First-principles data

When a slab model of the (101) surface of CrAl4 (about 12 Å thick ({215} on the underlying tetragonal axes), with Ga for the outermost Al) is calculated with r2SCAN, the density of electronic states g(E) within roughly 0.2 eV on either side of the Fermi level is 0.462 states/eV per atom, the spin polarization near the Fermi level is -21.90 % and the maximum local spin moment is 3.406 μB. When the (11-20) surface of Ti4CP2N (space group P-3m1) (6.3 Å film) is calculated with LDA, the density of electronic states g(E) within roughly 0.2 eV on either side of the Fermi level is 0.543 states/eV per atom. We ran LDA on Ge substituting for Cu in Pt2CuAl (space group P4/mmm) (1 in 8) (remark: doubtful: it includes the strain energy of another functional's geometry) and found that its substitution energy E_sub is 0.42 eV. When Ca3Co4Ga2 (space group C2/m) is calculated with r2SCAN, the volume is 18.9 Å^3/atom. When MgZn2O3 (alloy, P63mc) is measured, the band gap is 3.99 eV (film, optical transmission). When the (11-20) surface of MgZn2O3 (space group P-3m1) (9.0 Å film) is calculated with HISS, the theoretical direct band gap is 3.136 eV. We ran HSE06 on a (110) slab of Sr2PdAg (space group P4/mmm) (5.3 Å film) and found that its theoretical energy gap is 0.00 eV. We ran PBEsol on a neutral C-site vacancy (V_C) in Y8CN3 (space group R-3m) (48-atom cell) and found that its density of electronic states g(E) within roughly 0.4 eV on either side of the Fermi level is 0.864 states/eV per atom. When Y6PSe3S2 (space group C2/m) is calculated with PET-OMat-S (machine-learned potential), the formation energy from the elements is -1.89 eV/atom. We ran PBEsol on Ag substituting for Pt (Ag_Pt) in Y2Pt (space group Pnma) (1 in 8) and found that its substitution energy E_sub is 2.11 eV. When a neutral Ge-site vacancy (V_Ge) in CaGeO3 (calcium metagermanate) (space group R-3) (40-atom cell, from the pure elements) is calculated with LAK (remark: doubtful: it includes the strain energy of another functional's geometry), the formation energy E_f is 11.25 eV. When a neutral Pt-site vacancy (V_Pt) (13-fold site) in SrCaPt8B2 (space group P-31m) (36-atom cell) is calculated with PBEsol, the density of electronic states g(E) within roughly 0.4 eV on either side of the Fermi level is 0.477 states/eV per atom. When Zn2Hg2S3Se (space group Pm) is calculated with r2SCAN, the formation energy from the elements is -0.56 eV/atom. We ran LDA on a neutral Sn vacancy in SrPd2SnAs (space group P4/nmm) (30-atom cell) and found that its density of electronic states g(E) within roughly 0.4 eV on either side of the Fermi level is 0.449 states/eV per atom. When a (11-20) slab of Cd3Zn2S2Te3 (space group R3m) (4.3 Å film) is calculated with r2SCAN+D3(BJ)+SOC (remark: doubtful: it includes the strain energy of another functional's geometry), the γ_surf is 0.29 J/m². When a (100) slab of D022 TaNi3 (space group I4/mmm) (7.2 Å film) is calculated with PBEsol, the E_vac − E_F is 4.71 eV. When a (101) slab of Ti5Ru4Rh (space group P4/mmm) (12.0 Å film) is calculated with r2SCAN+SOC, the theoretical energy gap is 0.00 eV.